DFT results

We ran GGA-PBEsol on Au2 Ba1 H2 S2 Sr1 [P4mm] and found that its hole mass (harmonic mean over directions) is 0.721 m_e.
We ran TM on Al4 Ru5 Ta1 [P4/mmm] (remark: doubtful: it includes the strain energy of another functional's geometry) and found that its formation energy is -0.65 eV/atom.
We ran DFT-LDA on Mg4 Rb1 Sb3 [P4/mmm] and found that its calculated band gap is 0.71 eV.
When Ag3 P1 Se4 [Pmn21] is calculated with PET-OMat-S+D3(BJ) (machine-learned potential), the volume is 23.6 Å³/atom.
We ran HSE on Cu1 V7 [Im-3m] and found that its density of states within about 0.2 eV of the Fermi level is 0.942 states/eV per atom.
When Cd1 O3 Ti1 [I4/mcm] is calculated with PBEsol+SOC, the calculated band gap is 1.68 eV. Experimentally, Cd1 O3 Ti1 (phase not stated) has a band gap of 2.8 eV.
We ran r2SCAN+rVV10 on Mo2 S2 Se2 Te2 W1 [P3m1] (P3m1 order with 4% unlike pairs) and found that its volume is 21.9 Å³/atom.
We ran MACE-MPA-0 (machine-learned potential) on MnAu2Sn [Fm-3m] (+1.5% uniaxial strain along [111]) and found that its volume is 18.9 Å³/atom.
When Al2 Ge1 Mg1 O6 [P-3m1] is calculated with r2SCAN+D3(BJ), the density is 3.958 g/cm³, the mean distance to the nearest neighbour is 1.822 Å, the lattice constant a is 2.954 Å, the lattice constant c is 13.71 Å and the mean distance from the Mg site to its 6 nearest neighbours is 2.043 Å.
We ran MVS on Sn1 Te2 Zn1 [P63mc] and found that its hole mass (harmonic mean over directions) is 0.284 m_e.
When wurtzite BP (+2.25% shear strain between [1-100] and [11-20]) is calculated with mBEEF, the hole mass (harmonic mean over directions) is 0.356 m_e, the energy relative to the unstrained cell is 3.469 meV/atom and the shear stress is 4.296 GPa.
When Au2NiIn [I4/mmm] is calculated with optB86b-vdW, the formation energy is -0.06 eV/atom.
When C1 O5 Pu1 Rb1 [P63/mmc] is calculated with LDA+U (remark: doubtful: it relaxed to a cell whose proportions differ from the given one's by over 8%), the largest spin moment on one atom is 2.359 μB.
When ordered Al0.5Ga0.5Te [Cm] (-3% biaxial strain in the (001) plane) is calculated with DFT-LDA, the hole mass (harmonic mean over directions) is 0.318 m_e.
We ran DSH on Li3AgI4 [Amm2] and found that its calculated band gap is 5.41 eV.
We ran optPBE-vdW on Ge1 Mn1 Sc1 [P-62m] and found that its magnetic moment is 0.71 μB/atom.
When WZnAl2 [I4/mmm] is calculated with PET-OMAD-S (machine-learned potential), the elastic constant C44 is 92.31 GPa, the Poisson's ratio (Hill average) is 0.243, the longitudinal speed of sound in a polycrystal is 5.539 km/s, the transverse speed of sound in a polycrystal is 3.227 km/s and the elastic Debye temperature is 437.1 K.
When Cr1 Ir1 Ti1 Zn1 [F-43m] (-3% uniaxial strain along [001]) is calculated with rSCAN, the magnetic moment is 0.75 μB/atom.
When C6H16Ga2Cl4N2 [P-1] (on the lattice of C6H16Al2Cl4N2) is calculated with HSE06+D3, the mean distance to the nearest neighbour is 1.318 Å and the mean distance from the Ga site to its 4 nearest neighbours is 2.071 Å.
We ran SCAN+rVV10 on Al1 In4 N1 Sb4 [R3m] and found that its calculated band gap is 0.00 eV.
We ran GGA-PBEsol on Fe5 Pb1 [P-3m1] (no spin) and found that its lattice constant a is 4.000 Å, its lattice constant c is 5.379 Å and its density is 10.84 g/cm³.
We ran PET-OMAD-S (machine-learned potential) on monoclinic Cu2SnS3 and found that its volume is 19.5 Å³/atom. In the lab, Cu2SnS3 (Cc) shows a volume of 20.11 Å³/atom (diffraction).
We ran HSE on Ba1 Bi1 Cd1 Na1 [F-43m] and found that its formation energy is -0.56 eV/atom.
When Zn3STe2 [P3m1] is calculated with r²SCAN (remark: doubtful: it includes the strain energy of another functional's geometry), the formation energy is -0.63 eV/atom.
When Br1 Cl2 Cs1 [P63/mmc] (+3% biaxial strain in the (0001) plane) is calculated with GGA-PBEsol, the electron effective mass is 1.97 m_e.
We ran HSE on In2Al3NP4 [R3m] and found that its density is 3.679 g/cm³, its mean distance to the nearest neighbour is 2.266 Å, its lattice constant a is 3.846 Å, its lattice constant c is 47.40 Å and its mean distance from the In site to its 4 nearest neighbours is 2.475 Å.
When WMo6 [I4/mmm] is calculated with PET-OMat-S (machine-learned potential), the lowest optical phonon at the zone centre (negative if imaginary) is 83.13 cm⁻¹.
We ran HSE06+D3(BJ) on C4H6Cl10Si4 [P-1] (at 4 GPa) and found that its calculated smallest direct gap is 6.364 eV and its hole mass (harmonic mean over directions) is 1.605 m_e.
When Cu1 In1 Mg1 Te3 [Cm] is calculated with HSE, the calculated smallest direct gap is 1.387 eV, the shear modulus (Hill average) is 17.70 GPa, the Young's modulus (Hill average) is 46.58 GPa, the Poisson's ratio (Hill average) is 0.316, the longitudinal speed of sound in a polycrystal is 3.586 km/s and the transverse speed of sound in a polycrystal is 1.861 km/s.
When Ag5 Ba1 [P6/mmm] is calculated with r²SCAN, the volume is 22.7 Å³/atom. In experiments on it, the volume is 21.94 Å³/atom (diffraction).
When As1 Ga1 In1 Sb1 [Pmm2] is calculated with r²SCAN, the density is 5.524 g/cm³, the mean distance to the nearest neighbour is 2.609 Å, the lattice constant a is 4.315 Å, the lattice constant b is 4.328 Å, the lattice constant c is 18.41 Å and the mean distance from the Sb site to its 4 nearest neighbours is 2.716 Å.
When Cd1 La1 P1 S1 [R-3m] (on the lattice of LaZnPS) is calculated with GGA-PBEsol, the electron effective mass is 0.25 m_e.